First-principles data

CaMnO3 [Pnma] by HSE06 => highest magnetic moment on any atom 2.54 μB, saturation magnetization 0.00 T, min(E_non-FM) − E_FM -37 meV per magnetic atom; vs observed: ordered moment = 2.75 μB (orthorhombic perovskite, for Mn)
Cu2BeSiS4 [I-4, tetragonal] by r2SCAN+rVV10 => K_0 97 GPa
lanthanum bismuth telluride (La3BiTe3) [R3c, rhombohedral] by r2SCAN+rVV10 => shear modulus 31 GPa, Young's modulus 79 GPa
Hf2MnIr [Fm-3m], interstitial O by r2SCAN => binding energy E_b of one inserted O atom 2.78 eV, relaxation volume of one O interstitial 6.2 Å^3, change in the cell's net magnetic moment due to a single oxygen interstitial 0.00 μB
neodymium zinc aluminum oxide (Nd3ZnAlO7) [P63, hexagonal] by r2SCAN => K_0 134 GPa
PtTe16S7O56 [Pm, monoclinic] by r2SCAN+rVV10 => mass per unit volume 4.87 g/cm3, E_coh 3.98 eV/atom
rubidium lead molybdenum sulfide (RbPb12MoS14) [R-3, rhombohedral] by r2SCAN+rVV10 (remark: the magnetic order is undecided) => highest magnetic moment on any atom 2.06 μB, saturation magnetization 0.05 T, min(E_non-FM) − E_FM 1 meV per magnetic atom
cesium zinc fluoride (Cs4Zn3F10) [Cmce, orthorhombic] by r2SCAN => mass per unit volume 4.91 g/cm3, E_compound − E_competing phases -4 meV atom⁻¹, E_coh 3.76 eV/atom
GeO2 [Pbca, orthorhombic] by r2SCAN+rVV10 => formation energy per atom -1.84 eV/atom; vs observed: GeO2 (phase not stated): formation enthalpy = -551 kJ/mol (298 K)
holmium scandium ruthenium silicide (Ho2ScRu2Si3) [Cmcm, orthorhombic] by a search for other structures (r2SCAN, from learned potentials' guesses) => relative energy of the lowest competing CSP structure (this crystal = 0) 57 meV atom⁻¹
MnFe3GeAs3 [Pm, monoclinic] by r2SCAN => shear modulus 67 GPa, Young's modulus 159 GPa
yttrium tungsten oxide (Y2W3O12) [P213, cubic] by r2SCAN => shear modulus 17 GPa, Young's modulus 44 GPa
Sc-Ga-Al compound Sc2Ga2Al5 [P4/mmm, tetragonal], (001) face by the study of adsorption in HSE06 (starting from r2SCAN's structures) => E_ads(Cl) from HSE06 -0.98 eV
cesium copper oxide (CsCu5O3) [P-3m1, trigonal] by r2SCAN+rVV10 => surface energy of the most stable facet and termination 0.24 J m⁻²
Pd-Ga compound Pd3Ga [P63/mmc, hexagonal] by r2SCAN => magnetization M 0.00 μ_B/atom
titanium tantalum oxide (Ti4TaO2) [P63/mmc, hexagonal], (0001) face, alternate slab termination by r2SCAN => E_surf 2.24 J m⁻²
RbKTa2Te2O12 [C2221, orthorhombic] by HSE06 => formation energy per atom -1.99 eV/atom
BaBiO3 [Pm] by r2SCAN => atomic volume 16.6 Å³ per atom; vs observed: BaBiO3 (C2/m): volume = 16.51 Å³/atom (diffraction)
beryllium zirconium nitride (Be4ZrN4) [Pnma, orthorhombic] by r2SCAN => formation energy per atom -1.24 eV/atom
SrY2Ga2O7 [I4/mmm] by r2SCAN+rVV10 => atomic volume 12.2 Å³ per atom
NaGe3P3 [Pnma] by r2SCAN+rVV10 => magnetization M 0.00 μ_B/atom
NiFeTh3N5 [C2/m] by r2SCAN+rVV10 => shear modulus 101 GPa, Young's modulus 259 GPa
strontium calcium selenide (SrCa3Se4) [R-3m, rhombohedral] by HSE06 => computed minimum direct energy gap 3.75 eV, computed E_g (with SOC) 2.79 eV
barium strontium oxide (Ba5SrO6) [C2/m, monoclinic], Au in an interstitial position by r2SCAN, against HSE06's band edges => donor ionization energy 0.28 eV, ionisation energy of the defect's deepest level with respect to the closer band edge 0.28 eV